Simulation summary

We ran DFT (r2SCAN) on tetragonal FeGaAs₂ (I-42d) and found that its magnetic moment is 0.00 μB/atom.
When TmPd2In (Fm-3m) is calculated with DFT-PBE, the formation energy is -0.84 eV/atom.
When monoclinic NaSiO(AsO₄) (C2/c) is calculated with DFT (r2SCAN), the density is 4.19 g/cm³, the energy above competing phases is 81 meV/atom and the cohesive energy is 4.93 eV/atom.
When monoclinic KCuCoO₃ (C2/c) is calculated with DFT (r2SCAN), the largest atomic moment is 1.57 μB, the magnetisation is 0.00 T and the lead of parallel spins over the best other order is -23.4 meV per magnetic atom.
In experiments on Li2ReO3 (R3c), the volume is 8.79 Å³/atom (diffraction). When monoclinic Li₂ReO₃ (C2/m) is calculated with DFT (r2SCAN), the volume is 8.7 Å³/atom.
Experiment gives NaMnCl3 (R-3) a density of 2.62 g/cm³ (ilmenite type, 293 K, immersion in toluene). We ran r2SCAN+U+rVV10 on NaMnCl3 (R-3) and found that its density is 2.67 g/cm³ and its energy above competing phases is 4 meV/atom.
We ran DFT (r2SCAN) on rhombohedral NaLaO₂ (R-3m) and found that its magnetic moment is 0.00 μB/atom.
We ran DFT (r2SCAN) on cubic Nb₂Rh₆B (Fm-3m) and found that its computed band gap is 0.00 eV.
We ran HSEsol on cubic CdBe₃S₄ (P-43m) and found that its computed least direct gap is 4.02 eV, its density is 3.37 g/cm³ and its energy above competing phases is 108 meV/atom.
When cubic Li₂MgSn (F-43m) is calculated with DFT (r2SCAN), the magnetic moment is 0.00 μB/atom.
We ran r2SCAN+rVV10 on RbV2As2 (I4/mmm) and found that its magnetic moment is 0.00 μB/atom.
When NiAs-type CrSe is calculated with r2SCAN+rVV10, the formation energy is -0.68 eV/atom.